Simulation summary

[PBE] CuS [R3m]: volume per atom = 15.7 Å³/atom; vs experimental value: CuS (P63/mmc): volume = 17.04 Å³/atom (diffraction)
[r2SCAN] LiPdRhF6 [P-31c]: enthalpy of formation = -2.01 eV/atom